Calculated properties

PET-OMat-S (machine-learned potential) gives the Pt-Rh compound Pt5Rh in P-62m (remark: without LO-TO splitting) a highest optical phonon frequency at Γ of 179 cm^-1.

r2SCAN predicts that Mg2SiO4 (magnesium orthosilicate) in P-3m1 (remark: without LO-TO splitting) has a highest optical phonon frequency at Γ of 983 cm^-1. Experiment gives Mg2SiO4 (Fd-3m) a highest zone-centre phonon of 834 cm⁻¹ (Raman).

MACE-MPA-0 (machine-learned potential) gives LaRh2Si2N in I4/mmm (remark: without LO-TO splitting) a highest optical phonon frequency at Γ of 719 cm^-1.

PET-OMAD-S (machine-learned potential) predicts that rock salt lead(II) selenide (remark: without LO-TO splitting) has a highest optical phonon frequency at Γ of 50 cm^-1. As measured, it has a zone-centre TO phonon of 44 cm⁻¹ (NaCl type, 77 K).

HSE06 predicts that the Ti-Nb compound Ti2Nb5 in R-3m (remark: without LO-TO splitting) has a highest optical phonon frequency at Γ of 234 cm^-1.

Hartree-Fock+SOC predicts that LiAlI4 in I-4 (-0.5% biaxial strain in the (100) plane) (remark: without LO-TO splitting) has a highest optical phonon frequency at Γ of 338 cm^-1.

PET-OMat-S (machine-learned potential) gives ScPt5P (scandium platinum phosphide) in P4/mmm (remark: without LO-TO splitting) a highest optical phonon frequency at Γ of 331 cm^-1.

SevenNet-0 (machine-learned potential) gives Ta2WO8 in Cm (remark: doubtful; without LO-TO splitting) a highest optical phonon frequency at Γ of 892 cm^-1.

LDA predicts that rock salt zinc(II) oxide (+1% [001] uniaxial strain) (remark: without LO-TO splitting) has a highest optical phonon frequency at Γ of 258 cm^-1. Measurements on unstrained ZnO (P63mc) find a highest zone-centre phonon of 551.7 cm⁻¹ (single crystal, 10 K, inelastic neutron scattering).

PBEsol gives Na4HCl2Br in P2/m (remark: without LO-TO splitting) a highest optical phonon frequency at Γ of 508 cm^-1.

r2SCAN gives MgHg2Se3 (magnesium mercury selenide) in P6_3mc (remark: without LO-TO splitting) a highest optical phonon frequency at Γ of 301 cm^-1.

PBEsol gives high-pressure clinoenstatite (MgSiO3) in C2/c (remark: without LO-TO splitting) a highest optical phonon frequency at Γ of 1047 cm^-1. In the lab, MgSiO3 (R-3) shows a highest zone-centre phonon of 802 cm⁻¹ (powder, 293 K, Raman spectroscopy).

SevenNet-0 (machine-learned potential) gives SrAuF5 in P-1 (remark: without LO-TO splitting) a highest optical phonon frequency at Γ of 549 cm^-1.

PBEsol predicts that Cs2KRbAu4Se4 in Imm2 (remark: without LO-TO splitting) has a highest optical phonon frequency at Γ of 235 cm^-1.

PBEsol predicts that BaLaZnNbO6 in P1 (remark: without LO-TO splitting) has a highest optical phonon frequency at Γ of 741 cm^-1.

HSE12s gives BaSrAlGe (barium strontium aluminum germanide) in Amm2 (remark: without LO-TO splitting) a highest optical phonon frequency at Γ of 261 cm^-1.